DFT results

DSH predicts that SrGdF5 (space group P4/mmm) has a calculated VBM–CBM gap of 10.99 eV.
SevenNet-0 (machine-learned potential) gives UZnGa (space group P6₃/mmc) an elastic stiffness c44 of 42.40 GPa, an isotropic Poisson ratio (VRH) of 0.339, a polycrystalline longitudinal elastic wave velocity vl of 3.429 km s⁻¹, a transverse acoustic velocity vT in polycrystalline form of 1.691 km s⁻¹ and an elastic-constant Debye temperature TD of 214.3 K.
DFT-PBEsol predicts that CrCu2ZnN (space group P4/mmm) (-4.5% biaxial strain in the (001) plane, other dimensions held) has a strain energy of 58.81 meV per atom and a mean in-plane normal stress in the tension-positive convention of -21.27 GPa.
DFT-r2SCAN gives Mg₄GaPb (space group Imma) a calculated VBM–CBM gap of 0.00 eV.
DFT (LDA) gives bismuth telluride (space group P2₁/m) an average electron effective mass of 0.11 m_e. Measurements on Bi2Te3 (tetradymite, R-3m) find an electron mass of 0.58 m_e (density-of-states).
DFT-r2SCAN predicts that Al₇P₅As₂ (space group R3m) has a calculated VBM–CBM gap of 1.55 eV.
PBEsol+DMFT predicts that Ti₂I₅Br (space group Amm2) (biaxial ε∥ = +2%, (001) plane) has a largest lasting magnetic moment of any d shell in the paramagnetic regime of 0.747 μ_B, an instantaneous d-shell moment (maximum over sites) of 1.554 μ_B and a mass enhancement m*/m of 1.898.
DFT (LDA) predicts that Rh₂CoSi (space group I4/mmm) has a mean atomic volume of 12.0 Å^3/atom.
DFT (LDA) predicts that NaIn₂LaP₂ (space group P3̄m1) has a near-Fermi-level density of states (DOS, window half-width ≈ 0.2 eV) of 0.661 states/eV per atom.
DFT-PBEsol gives YCo₂P₂ (space group P4/nmm) a mean atomic volume of 13.4 Å^3/atom.
r²SCAN+rVV10 predicts that Zr₃WSe₈ (space group R3̄m) has a near-Fermi-level density of states (DOS, window half-width ≈ 0.4 eV) of 0.410 states/eV per atom.
WC gives Aurivillius-phase barium bismuth niobate a calculated VBM–CBM gap of 1.48 eV. In the lab, it shows a band gap of 3.2 eV (powder, UV-visible absorption).